DFT results

crystal; space group; theory; volume [Å³/atom]; measured
orthorhombic CaCO3; Imm2; DFT (PBEsol); 11.7; CaCO3 (R-3c): volume = 12.27 Å³/atom (diffraction)
orthorhombic MgLaAgGe2; F222; OFR2; 20.9; -
tetragonal Cu2ZnAsS4; I-42m; HSE06 hybrid DFT; 19.6; -
monoclinic In4PN2Sb; Pm; DFT-LDA; 21.2; -
orthorhombic Mg2CdAu3Zn2; Immm; vdW-DF3-opt1; 17.1; -
tetragonal GaSc4N5; I4/m; HSE06 hybrid DFT; 11.0; -
orthorhombic In5P4As; Imm2; DFT-LDA; 25.4; -
BaIrNiZn; R3m; HSE12+SOC; 21.9; -